Simulation summary

* hafnium germanide (HfGe) [Pnma, no. 62]: hybrid DFT (HSE06) theoretical bandgap 0.0 eV [lab value: band gap 0 eV (metallic, no gap)]
* LiCe4OS6 [P63mc, no. 186]: hybrid DFT (HSE06) theoretical bandgap 0.1 eV
* Ba-Rh-Cu-Ga compound Ba2RhCuGa6 [R-3m, no. 166]: DFT (r2SCAN) theoretical bandgap 0.0 eV
* C14H10BrNS [P-1, no. 2]: hybrid DFT (HSE06) theoretical bandgap 4.2 eV
* Fr5CuPoO2 [P4/mmm, no. 123]: r2SCAN+rVV10 theoretical bandgap 0.3 eV
* RbMgNpTe3 [Cmcm]: hybrid DFT (HSE06) theoretical bandgap 1.7 eV
* cesium lithium manganese chloride (Cs2LiMnCl6) [C2/m, no. 12]: hybrid DFT (HSE06) theoretical bandgap 1.6 eV
* TbErGeBr2 [P3m1]: r2SCAN+rVV10 (remark: 4f levels left out) theoretical bandgap 0.2 eV
* Y-Ni-Zn compound Y3Ni6Zn5 [Immm, no. 71]: DFT (r2SCAN) theoretical bandgap 0.0 eV
* scandium vanadium oxide (Sc3VO6) [R-3, no. 148]: hybrid DFT (HSE06) theoretical bandgap 2.9 eV
* ZnAl7 [Fm-3m]: DFT (r2SCAN) theoretical bandgap 0.0 eV
* La2RhCu3As4 [P-4m2]: DFT (r2SCAN) theoretical bandgap 0.0 eV